Computed values

Within hybrid DFT (HSE06), SrMgSi₂F₁₂ (space group #147) is found to have a calculated band gap of 10.16 eV.
Ba₃Sr₂(BO₃)₃Cl (space group #20) (no spin) was studied in DFT (r2SCAN), where its calculated band gap equals 4.46 eV.
Within r²SCAN+rVV10, Y₂SeF₄ (space group #166) is found to have a calculated band gap of 3.77 eV.
Within hybrid DFT (HSE06), Ba2Sb2O7 (space group Imma) is found to have a calculated band gap of 2.86 eV.
Within DFT (r2SCAN), MgHfMn₂ (space group #1) is found to have a calculated band gap of 0.00 eV.
Within hybrid DFT (HSE06), K₂CuMn₂(SH)S₃ (space group #39) is found to have a calculated band gap of 2.91 eV.
Within DFT (r2SCAN), Mg₂InC (space group #123) is found to have a calculated band gap of 0.00 eV.
Within DFT (r2SCAN), LaCu₃O₆ (space group #160) is found to have a calculated band gap of 0.68 eV.
Experiment gives MgTe (F-43m) a band gap of 3.5 eV (quoted in the Experimental column of Table 1). Within an optimally tuned hybrid with spin-orbit coupling, magnesium telluride (MgTe) (space group #216) is found to have a calculated band gap of 3.91 eV.
Within hybrid DFT (HSE06), Be₁₅Al₄O₂₁ (space group #8) is found to have a calculated band gap of 8.89 eV.
Within DFT (r2SCAN), calcium scandium oxide (CaSc₂O₄) (space group #227) is found to have a calculated band gap of 4.31 eV.
LaVP₂ (space group #35) was studied in r²SCAN+rVV10, where its calculated band gap equals 0.00 eV.
Nb₄GaC₃ (space group #194) was studied in DFT (r2SCAN), where its calculated band gap equals 0.00 eV.
YAlSiTe (space group P3m1) was studied in hybrid DFT (HSE06), where its calculated band gap equals 0.33 eV.
Within DFT (r2SCAN), InRuO₃ (space group #14) is found to have a calculated band gap of 0.00 eV.
V₂RuAu (space group #139) was studied in DFT (r2SCAN), where its calculated band gap equals 0.00 eV.